{"compound": "Bi2RuTiO6", "space_group": "R-3m", "system": "at 6 GPa", "method": "r²SCAN", "a [Å]": 5.390, "c [Å]": 14.62, "theoretical density [g/cc]": 8.976, "nearest-neighbor distance averaged over all atoms [Å]": 2.036, "shortest Ru–neighbor distance in the first coordination shell [Å]": 2.033, "longest Ru–X distance (X = first-shell neighbor) [Å]": 2.033}
{"compound": "IrCo6Ni5", "space_group": "#65", "system": "+1.5% axial strain in the [001] direction", "method": "r²SCAN", "a [Å]": 3.567, "lattice parameter b [Å]": 10.17, "c [Å]": 7.342, "theoretical density [g/cc]": 10.46, "nearest-neighbor distance averaged over all atoms [Å]": 2.445, "shortest Ir–neighbor distance in the first coordination shell [Å]": 2.497}
{"compound": "KBi2NbSe6", "space_group": "#12", "method": "GGA-PBEsol", "a [Å]": 15.97, "lattice parameter b [Å]": 7.020, "c [Å]": 10.99, "theoretical density [g/cc]": 5.851, "nearest-neighbor distance averaged over all atoms [Å]": 2.660, "lattice parameter β (conventional cell) [degrees]": 109.4}
{"compound": "Sr2Y2O4IBr", "space_group": "#99", "method": "HSE", "a [Å]": 4.074, "c [Å]": 26.71, "theoretical density [g/cc]": 4.673, "nearest-neighbor distance averaged over all atoms [Å]": 2.518}
{"compound": "WCu7", "space_group": "#225", "method": "r²SCAN", "a [Å]": 7.324, "theoretical density [g/cc]": 10.63, "nearest-neighbor distance averaged over all atoms [Å]": 2.589}
{"compound": "Pb5SnS6", "space_group": "#10", "system": "under 4.5 GPa", "method": "r²SCAN", "a [Å]": 7.126, "lattice parameter b [Å]": 4.113, "c [Å]": 10.07, "theoretical density [g/cc]": 7.579, "nearest-neighbor distance averaged over all atoms [Å]": 2.892, "shortest S–neighbor distance in the first coordination shell [Å]": 2.862}
{"compound": "Pb5SnZnSe7", "space_group": "#160", "system": "under 3 GPa", "method": "r²SCAN", "a [Å]": 4.193, "c [Å]": 72.23, "theoretical density [g/cc]": 8.032, "nearest-neighbor distance averaged over all atoms [Å]": 2.947, "shortest Se–neighbor distance in the first coordination shell [Å]": 2.738, "longest Se–X distance (X = first-shell neighbor) [Å]": 3.049}
{"compound": "SnGeSe2", "space_group": "Pm", "method": "r2SCAN+rVV10", "a [Å]": 9.100, "lattice parameter b [Å]": 3.970, "c [Å]": 11.31, "theoretical density [g/cc]": 5.679, "nearest-neighbor distance averaged over all atoms [Å]": 2.629, "lattice parameter β (conventional cell) [degrees]": 90.25}
{"compound": "2H-WTe2", "space_group": "P63/mmc", "system": "+0.75% uniaxial strain along [11-20]", "method": "r2SCAN+rVV10", "a [Å]": 3.548, "c [Å]": 14.22, "theoretical density [g/cc]": 9.361, "nearest-neighbor distance averaged over all atoms [Å]": 2.725, "shortest Te–neighbor distance in the first coordination shell [Å]": 2.725, "longest Te–X distance (X = first-shell neighbor) [Å]": 2.730, "experiment": "unstrained WTe2 (orthorhombic, Pmn21): density 9.43 g/cm³ (298 K)"}
{"compound": "RhIn3", "space_group": "#136", "system": "+0.75% (110) biaxial strain", "method": "r²SCAN", "a [Å]": 7.047, "c [Å]": 7.241, "theoretical density [g/cc]": 8.264, "nearest-neighbor distance averaged over all atoms [Å]": 2.668, "shortest In–neighbor distance in the first coordination shell [Å]": 2.649, "longest In–X distance (X = first-shell neighbor) [Å]": 2.791, "experiment": "unstrained RhIn3 (P42/mnm): a = 6.983, c = 7.111 Å (single crystal, single-crystal XRD)"}
{"compound": "DyPo", "space_group": "#166", "method": "GGA-PBEsol", "a [Å]": 4.460, "c [Å]": 11.14, "theoretical density [g/cc]": 9.640, "nearest-neighbor distance averaged over all atoms [Å]": 3.175, "shortest Dy–neighbor distance in the first coordination shell [Å]": 3.175, "longest Dy–X distance (X = first-shell neighbor) [Å]": 3.175}
{"compound": "Pt5SSe8Te", "space_group": "P3m1", "method": "r2SCAN+D3(BJ)", "a [Å]": 3.744, "theoretical density [g/cc]": 9.292, "nearest-neighbor distance averaged over all atoms [Å]": 2.517, "shortest Te–neighbor distance in the first coordination shell [Å]": 2.618, "longest Te–X distance (X = first-shell neighbor) [Å]": 2.618}
{"compound": "WMo3VC5", "space_group": "#38", "system": "+2% axial strain in the [001] direction", "method": "r²SCAN", "a [Å]": 2.795, "lattice parameter b [Å]": 2.884, "c [Å]": 25.54, "theoretical density [g/cc]": 9.397, "nearest-neighbor distance averaged over all atoms [Å]": 2.181, "shortest W–neighbor distance in the first coordination shell [Å]": 2.186}
{"compound": "Nb4W2CoNi", "space_group": "#166", "method": "r²SCAN", "a [Å]": 4.480, "c [Å]": 21.92, "theoretical density [g/cc]": 11.21, "nearest-neighbor distance averaged over all atoms [Å]": 2.733, "shortest Ni–neighbor distance in the first coordination shell [Å]": 2.748, "longest Ni–X distance (X = first-shell neighbor) [Å]": 2.756}
{"compound": "MoCo2Pt", "space_group": "#139", "system": "under 2.5 GPa", "method": "GGA-PBEsol", "a [Å]": 4.224, "c [Å]": 5.595, "theoretical density [g/cc]": 13.60, "nearest-neighbor distance averaged over all atoms [Å]": 2.533, "shortest Mo–neighbor distance in the first coordination shell [Å]": 2.533, "longest Mo–X distance (X = first-shell neighbor) [Å]": 2.987}
{"compound": "Sb2O3", "space_group": "#11", "system": "under 6 GPa", "method": "r2SCAN+D3(BJ)", "a [Å]": 6.525, "lattice parameter b [Å]": 7.211, "c [Å]": 6.623, "theoretical density [g/cc]": 6.484, "nearest-neighbor distance averaged over all atoms [Å]": 1.979, "shortest Sb–neighbor distance in the first coordination shell [Å]": 1.962, "experiment": "Sb2O3 (orthorhombic (valentinite), Pccn) at ambient pressure: density 5.67 g/cm³ (298 K)"}
{"compound": "Pb2Bi2S5", "space_group": "P-3m1", "system": "P-3m1 order with 29% unlike pairs", "method": "rev-vdW-DF2", "a [Å]": 4.107, "c [Å]": 16.17, "theoretical density [g/cc]": 6.982, "nearest-neighbor distance averaged over all atoms [Å]": 2.866, "experiment": "Pb2Bi2S5 (cosalite, Pnma): density 6.76 g/cm³"}
{"compound": "PtPdSi2", "space_group": "#11", "system": "-1% (100) biaxial strain", "method": "r²SCAN", "a [Å]": 5.632, "lattice parameter b [Å]": 3.525, "c [Å]": 5.964, "theoretical density [g/cc]": 10.03, "nearest-neighbor distance averaged over all atoms [Å]": 2.428, "shortest Pd–neighbor distance in the first coordination shell [Å]": 2.426}
{"compound": "IrCo2Cu2Al5", "space_group": "#12", "method": "r²SCAN", "a [Å]": 11.96, "lattice parameter b [Å]": 3.975, "c [Å]": 6.652, "theoretical density [g/cc]": 7.085, "nearest-neighbor distance averaged over all atoms [Å]": 2.434, "lattice parameter β (conventional cell) [degrees]": 122.0}
{"compound": "Sr3Au6Zn3AlGa2", "space_group": "F222", "system": "-1.5% biaxial strain in the (010) plane", "method": "r²SCAN", "a [Å]": 6.093, "lattice parameter b [Å]": 11.57, "c [Å]": 18.17, "theoretical density [g/cc]": 9.373, "nearest-neighbor distance averaged over all atoms [Å]": 2.743, "shortest Zn–neighbor distance in the first coordination shell [Å]": 2.602}
{"compound": "Y2Cu2In", "space_group": "#127", "system": "+1.6% axial strain in the [110] direction", "method": "r²SCAN", "a [Å]": 7.511, "c [Å]": 3.763, "theoretical density [g/cc]": 6.568, "nearest-neighbor distance averaged over all atoms [Å]": 2.765, "shortest Y–neighbor distance in the first coordination shell [Å]": 2.887, "longest Y–X distance (X = first-shell neighbor) [Å]": 2.924}
{"compound": "TiTaNb2W4", "space_group": "#12", "method": "r²SCAN", "a [Å]": 5.559, "lattice parameter b [Å]": 9.063, "c [Å]": 5.612, "theoretical density [g/cc]": 14.36, "nearest-neighbor distance averaged over all atoms [Å]": 2.769, "lattice parameter β (conventional cell) [degrees]": 109.8}
{"compound": "SnVF5", "space_group": "#71", "system": "ferromagnetic (001) planes stacked antiferromagnetically", "method": "r²SCAN", "a [Å]": 3.911, "lattice parameter b [Å]": 6.898, "c [Å]": 8.439, "theoretical density [g/cc]": 3.861, "nearest-neighbor distance averaged over all atoms [Å]": 1.991}
{"compound": "Y2Ga2Se", "space_group": "#166", "system": "-1.5% (0001) biaxial strain", "method": "r²SCAN", "a [Å]": 4.048, "c [Å]": 23.13, "theoretical density [g/cc]": 6.013, "nearest-neighbor distance averaged over all atoms [Å]": 2.727, "shortest Ga–neighbor distance in the first coordination shell [Å]": 2.417, "longest Ga–X distance (X = first-shell neighbor) [Å]": 2.417}
{"compound": "RuCo2Ni2", "space_group": "C2/m", "method": "r²SCAN", "a [Å]": 8.397, "lattice parameter b [Å]": 2.501, "c [Å]": 6.189, "theoretical density [g/cc]": 9.832, "nearest-neighbor distance averaged over all atoms [Å]": 2.461, "lattice parameter β (conventional cell) [degrees]": 119.1}
{"compound": "Li6PO5Br", "space_group": "#216", "method": "GGA-PBEsol", "a [Å]": 8.272, "theoretical density [g/cc]": 2.728, "nearest-neighbor distance averaged over all atoms [Å]": 1.860, "experiment": "a = 8.297 Å (X-ray diffraction)"}
{"compound": "ZrS", "space_group": "#129", "system": "-1.5% (110) biaxial strain", "method": "r²SCAN", "a [Å]": 3.581, "c [Å]": 5.477, "theoretical density [g/cc]": 5.831, "nearest-neighbor distance averaged over all atoms [Å]": 2.581, "shortest S–neighbor distance in the first coordination shell [Å]": 2.581, "longest S–X distance (X = first-shell neighbor) [Å]": 2.809, "experiment": "unstrained ZrS (tetragonal, P4/nmm): a = 3.55, c = 6.31 Å"}
{"compound": "Rh4NiCu", "space_group": "#156", "method": "GGA-PBEsol", "a [Å]": 2.651, "c [Å]": 12.68, "theoretical density [g/cc]": 11.49, "nearest-neighbor distance averaged over all atoms [Å]": 2.587, "shortest Ni–neighbor distance in the first coordination shell [Å]": 2.539, "longest Ni–X distance (X = first-shell neighbor) [Å]": 2.651}
{"compound": "Ta2TiNb12", "space_group": "#87", "method": "r²SCAN", "a [Å]": 7.371, "c [Å]": 9.908, "theoretical density [g/cc]": 9.408, "nearest-neighbor distance averaged over all atoms [Å]": 2.826, "shortest Ta–neighbor distance in the first coordination shell [Å]": 2.870, "longest Ta–X distance (X = first-shell neighbor) [Å]": 2.887}
{"compound": "Li5HF4", "space_group": "#166", "method": "r²SCAN", "a [Å]": 2.813, "c [Å]": 34.59, "theoretical density [g/cc]": 2.347, "nearest-neighbor distance averaged over all atoms [Å]": 1.990}
{"compound": "RbFeZn3F9", "space_group": "#188", "method": "PBE+U", "a [Å]": 7.372, "c [Å]": 11.28}
{"compound": "Ta2Nb7", "space_group": "#12", "system": "under 4 GPa", "method": "r²SCAN", "remark": "doubtful: the k-mesh, or the interpolation on it, may be too coarse", "a [Å]": 13.64, "lattice parameter b [Å]": 4.630, "c [Å]": 5.400}